Simulation summary

Formula & Space group & Case & observed & Theory & Remark & Result \\
\hline
Ga2Se2Te & R-3m & +1% biaxial strain in the (0001) plane & - & rVV10 & - & density of states within about 0.2 eV of the Fermi level 0.345 states/eV per atom; energy relative to the unstrained cell 1.645 meV/atom; mean in-plane stress, positive in tension 1.010 GPa \\
BaCaOsO6 & P3 & - & - & MACE-MPA-0 (machine-learned potential) & - & shear modulus (Hill average) 30.77 GPa; Young's modulus (Hill average) 80.27 GPa; highest zone-centre vibration of the computed cell 758.7 cm⁻¹; energy of mixing from Ca2OsO6 and Ba2OsO6 in the P-3 structure 45.26 meV/atom; Poisson's ratio (Hill average) 0.304; longitudinal speed of sound in a polycrystal 4.212 km/s \\
K$_{3}$SbSe$_{3}$ & R3m & - & - & r²SCAN & - & static dielectric constant 8.2 \\
Ba$_{2}$Zn$_{3}$ & Immm & in the Ca$_{2}$Zn$_{3}$ lattice & - & GGA-PBEsol & - & electron-phonon coupling constant λ 0.738; electrons' mean free path at 300 K 3.589 nm \\
VP & I41md & on the lattice of WP & - & r²SCAN & - & density of states within about 0.2 eV of the Fermi level 0.328 states/eV per atom; mean Fermi velocity 2.213 10⁵ m/s \\
Au$_{3}$Cu$_{5}$ & Cmmm & P = 3 GPa & - & GGA-PBEsol & - & volume 13.3 Å³ per atom \\
BaMgS2O8 & R-3 & +1.2% biaxial strain in the (10-10) plane & - & SevenNet-0+D3(BJ) (machine-learned potential) & - & energy relative to the unstrained cell 1.157 meV/atom; mean in-plane stress, positive in tension 1.182 GPa \\
Ge3TeSe8 & R-3m & on the lattice of Sn3TeSe8 & - & r2SCAN+rVV10 & - & density of states within about 0.4 eV of the Fermi level 0.253 states/eV per atom \\
La$_{2}$RuCu$_{3}$ & R$\bar{3}$m & - & - & SCAN & - & formation energy -0.18 eV per atom \\
Li$_{2}$CaI$_{4}$ & C2/m & - & - & r²SCAN & - & lowest optical phonon at the zone centre (negative if imaginary) 33.23 cm⁻¹ \\
ordered BaScAgSe$_{0.5}$S$_{2.5}$ & Cm & - & - & GGA-PBEsol & - & formation energy -1.55 eV per atom \\
Sc$_{3}$Sb$_{2}$Se & P$\bar{3}$m1 & - & - & HSE12s+SOC & - & computed band gap 0.00 eV \\
Cd3Hg3Se5Te & P3m1 & -0.5% biaxial strain in the (10-10) plane & - & r²SCAN & - & volume 30.1 Å³ per atom \\
YAlTe2 & Pm & - & - & GGA-PBEsol & - & lowest optical phonon at the zone centre (negative if imaginary) 16.34 cm⁻¹ \\
Au2ZnGa2 & P-3m1 & - & - & HSE12s & without LO-TO splitting & highest zone-center phonon 225 cm⁻¹ \\
GeSiCSn & P3m1 & P = 15 GPa & - & r²SCAN & - & lattice constant a 3.569 Å; lattice constant c 5.969 Å; density 5.836 g/cm³; mean distance to the nearest neighbour 2.035 Å; shortest distance from Si to its first shell of neighbours 1.855 Å; longest distance from Si to its first shell of neighbours 1.855 Å \\
Al$_{3}$PAs$_{2}$ & Imm2 & biaxially strained by -1.5% in the (001) plane & - & PET-OMat-S (machine-learned potential) & - & mean lattice thermal conductivity at 300 K 45.29 W/(m K); mean lattice thermal conductivity at 300 K with a single isotope of each element 45.29 W/(m K) \\
Ga6N5As & P31m & - & - & SevenNet-0+D3(BJ) (machine-learned potential) & without LO-TO splitting & highest zone-center phonon 488 cm⁻¹ \\
cubic lanthanum aluminate & - & - & volume = 11.08 Å³/atom (diffraction) & r²SCAN & - & volume 10.9 Å³ per atom \\
ordered W$_{0.5}$Mo$_{0.5}$GeSi & Amm2 & - & - & HSEsol & - & computed band gap 0.00 eV \\
AgZnAlS$_{3}$ & Cm & in the AgZnGaS$_{3}$ lattice & - & HSE & - & computed smallest direct gap 2.499 eV \\
MgPd$_{5}$ & Cmmm & P = 1.5 GPa & - & GGA-PBEsol & - & volume 14.6 Å³ per atom \\
AgAlSiS$_{4}$ & I$\bar{4}$ & (001) biaxial strain, ε$_{∥}$ = +1%, ε$_{⊥}$ = 0 & - & MACE-MPA-0 (machine-learned potential) & - & energy relative to the unstrained cell 1.117 meV/atom; mean in-plane stress, positive in tension 0.778 GPa \\
Pd$_{2}$AuZn$_{6}$ & P$\bar{6}$2m & - & - & HSEsol+SOC & - & computed band gap 0.00 eV \\